First-principles data

crystal & space group & functional & mean atomic volume [A^3/atom] & measured \\
\hline
LuGa3 & Pm-3m, #221 & MACE-MPA-0 (machine-learned potential) & 18.6 & volume = 18.11 Å³/atom (diffraction) \\